Calculated properties

Within DD-r²SCANH, Pr3Ga3Ge2O10S3 (P-62c) (on the r2SCAN structure) (remark: 4f levels left out) is found to have a theoretical band gap of 5.5 eV. Within DFT (r2SCAN), wurtzite BeO (P63mc) is found to have an ω_max(Γ) with LO-TO splitting of 1112 1/cm. As measured, it has a zone-centre LO phonon of 1095 cm⁻¹ (wurtzite (bromellite), A1). Mn2SiO4 (Pnma) was studied in vdW-DF-cx, where its sound velocity, longitudinal equals 6.57 km s⁻¹, its transverse sound velocity equals 3.23 km s⁻¹ and its Debye temperature equals 477 K. As measured, Mn2SiO4 (Pnma) has a longitudinal speed of sound of 6.988 km/s (olivine, single crystal, 298 K, Hill average of single-crystal constants, resonance), a transverse speed of sound of 3.634 km/s (300 K, isotropic average, from elastic constants) and a Debye temperature of 535 K (300 K, from elastic constants). Heusler Co₂MnSi (Fm3̄m) was studied in revPBE, where its formation energy from the elements equals -0.4 eV atom⁻¹. Experiment gives it a formation enthalpy of -169.6 kJ/mol (powder, 298 K, high-temperature direct synthesis calorimetry). Within r²SCAN+rVV10, Co₃Lu (R3̄m) is found to have a formation energy from the elements of -0.2 eV atom⁻¹. Cu2CoSnS4 (I-42m) was studied in PBE0, where its mean atomic volume equals 20 A^3/atom. As measured, it has a volume of 19.63 Å³/atom (diffraction). BaSrTi2O6 (Fm-3m) was studied in r²SCAN+D3, where its theoretical direct gap E_g^dir equals 2.24 eV. Experiment gives BaSrTi2O6 (alloy, Pm-3m) a smallest direct gap of 3.96 eV (film, optical transmittance). wurtzite MgTe (P63mc) was studied in DFT (r2SCAN), where its length of lattice vector a equals 4.582 Å and its cell parameter along the c axis equals 7.431 Å. As measured, MgTe (P63mc) has a = 4.529 Å (wurtzite). Within RPBE, zirconium tin carbide MAX phase (P6₃/mmc) is found to have a mean atomic volume of 18 A^3/atom. defect chalcopyrite HgIn₂Te₄ (geometry from r2SCAN plus rVV10 nonlocal correlation) was studied in CAM-B3LYP, where its theoretical direct gap E_g^dir equals 3.51 eV. Experimentally, it has a band gap of 0.86 eV. Within r²SCANh, mercurous sulfate (P2/c) is found to have a length of lattice vector a of 6.306 Å, a length of lattice vector b of 4.452 Å, a cell parameter along the c axis of 8.389 Å and a lattice angle β of 92.31 degrees. As measured, it has a = 6.277, b = 4.429, c = 8.36 Å (single crystal, 295 K, single-crystal X-ray diffraction, on the paper's own axes). Within LAK, Pd2HfGa (Fm-3m) is found to have a formation energy from the elements of -0.6 eV atom⁻¹. Within optB86b-vdW, NaCrSi2O6 (C2/c) is found to have a spin magnetic moment of Cr of 2.35 μB. When it is measured, the ordered moment is 2.3 μB (for Cr). hcp hafnium (P6₃/mmc) was studied in hybrid DFT (HSE06), where its incompressibility equals 111 GPa. In experiments on it, the bulk modulus is 108 GPa (298 K). A15 IrV₃ was studied in optB88-vdW, where its mean atomic volume equals 14 A^3/atom. Experiment gives it a volume of 13.70 Å³/atom (diffraction). Within vdW-DF2, copper aluminate spinel is found to have a length of lattice vector a of 8.276 Å. When it is measured, a = 8.09 Å (H1_1 (spinel type), diffraction). Co2FeSi (Fm-3m) was studied in LAK, where its length of lattice vector a equals 5.680 Å. As measured, it has a = 5.658 Å (L2_1). Within BLYP, zircon-type ytterbium orthovanadate (remark: the same as without the splitting, since it is a metal in BLYP) is found to have an ω_max(Γ) with LO-TO splitting of 846 1/cm. rutile manganese(II) fluoride (P4₂/mnm) was studied in revPBE+D3 (remark: D3 may have made this false; the highest of several in any direction), where its Γ-point LO phonon wavenumber equals 466 1/cm. LiGaO2 (Pna21) (on the r2SCAN structure) was studied in r²SCAN with independent particles and G0W0's gap, at long wavelengths, where its index of refraction (n) equals 1.67 and its optical birefringence equals 0.0100. As measured, it has a refractive index of 1.7311 (single crystal, at 620 nm, least principal value). B1 rubidium bromide was studied in DFT (r2SCAN), where its length of lattice vector a equals 6.927 Å. Experimentally, it has a = 6.87 Å (NaCl structure). Re2C (P63/mmc) was studied in rev-vdW-DF2, where its elastic tensor component C33 equals 955 GPa, its elastic tensor component C44 equals 257 GPa and its elastic tensor component C66 equals 253 GPa. Sm2O3 (C2/m) was studied in r²SCAN0, where its mean atomic volume equals 15 A^3/atom. As measured, Sm2O3 (C2/m) has a volume of 14.97 Å³/atom (diffraction). braunite (Mn₇O₁₂Si) was studied in BLYP, where its formation energy from the elements equals -1.9 eV atom⁻¹. Measurements on it find a formation enthalpy of -4260 kJ/mol, or -2.2076 eV/atom (braunite, 298.15 K). CuSO4·5H2O (P-1) was studied in DFT (r2SCAN), where its mean atomic volume equals 8 A^3/atom. Experimentally, it has a volume of 8.72 Å³/atom (diffraction). RbBa2P5O15 (Pc) was studied in DFT (LDA), where its length of lattice vector a equals 8.537 Å, its length of lattice vector b equals 7.199 Å, its cell parameter along the c axis equals 13.587 Å and its lattice angle β equals 128.39 degrees. Within r²SCAN+D4, GdAgGe (P-62m) (remark: in its own antiferromagnetic order) is found to have a magnetic moment of 0.0 μB/atom. Within vdW-DF3-opt2, B₃Cd₄GdO₁₀ (Cm) is found to have a length of lattice vector a of 7.937 Å, a length of lattice vector b of 15.729 Å, a cell parameter along the c axis of 3.531 Å and a lattice angle β of 99.88 degrees. Within RPBE, orthorhombic PdSe2 (Pbca) (remark: it relaxed far from the starting structure) is found to have a length of lattice vector a of 5.806 Å, a length of lattice vector b of 5.970 Å and a cell parameter along the c axis of 12.588 Å. Experimentally, it has a = 5.741, b = 5.866, c = 7.691 Å (powder, on the paper's own axes). Ag8SiS6 (Pna21) was studied in vdW-DF2 (remark: it relaxed far from the starting structure), where its mean atomic volume equals 23 A^3/atom. Experimentally, Ag8SiS6 (Pna21) has a volume of 19.59 Å³/atom (diffraction). Within DFT (r2SCAN), mullite-type Bi₂Ga₄O₉ is found to have a length of lattice vector a of 7.965 Å, a length of lattice vector b of 8.311 Å and a cell parameter along the c axis of 5.906 Å. In the lab, it shows a = 7.46, b = 8.058, c = 5.747 Å (293 K, diffraction, on the paper's own axes). Within DFT-PBEsol, chalcopyrite copper aluminum ditelluride is found to have a length of lattice vector a of 5.994 Å and a cell parameter along the c axis of 11.948 Å. In experiments on CuAlTe2 (I-42d), a = 5.96 Å (chalcopyrite, 300 K).